First-principles data

PBEsol+DMFT run on Ta5VPt2 (space group P-4m2) finished: largest persistent d-electron local moment in the paramagnet = 0.667 μB, instantaneous d-shell moment (maximum over sites) = 1.976 μB, mass enhancement factor = 1.174
rVV10 run on C10H16N4O4 (space group P21/c), at 3 GPa finished: volume = 8.2 Å³/atom; vs experimental value: C10H16N4O4 (P21/c) at ambient pressure: volume = 8.65 Å³/atom (100 K, diffraction)
OFR2 run on NbSnSi6C4Ge4 (space group Amm2) finished: average DOS within approximately ±0.4 eV of the Fermi level = 0.354 states/eV per atom
HSE12s run on CoCuAl4 (space group C2/m) finished: average DOS within approximately ±0.2 eV of the Fermi level = 0.211 states/eV per atom